Simulation summary

CHGNet 0.3.0+D3(BJ) (machine-learned potential) predicts that MgHgI4 (space group P-4m2) (+0.75% biaxial strain in the (001) plane) (remark: without LO-TO splitting) has a highest phonon wavenumber at q = 0 (without LO–TO splitting) of 272 cm⁻¹.
PBEsol predicts that Ge$_{7}$C (space group P3m1) (remark: without LO-TO splitting) has a highest phonon wavenumber at q = 0 (without LO–TO splitting) of 623 cm⁻¹.
Experiment gives unstrained WS2 (P63/mmc) a highest zone-centre phonon of 438.3 cm⁻¹ (powder, 300 K, infrared reflectance). GFN1-xTB (tight binding) predicts that 2H-tungsten(IV) sulfide (space group P6$_{3}$/mmc) (uniaxial [11$\bar{2}$0] strain of -2.25%, laterally clamped) (remark: doubtful: it relaxed to a cell whose proportions differ from the given one's by over 8%; without LO-TO splitting) has a highest phonon wavenumber at q = 0 (without LO–TO splitting) of 457 cm⁻¹.
PET-OMat-S (machine-learned potential) predicts that ordered Ta$_{0.75}$Nb$_{0.25}$P (space group Pmm2) (remark: without LO-TO splitting) has a highest phonon wavenumber at q = 0 (without LO–TO splitting) of 411 cm⁻¹.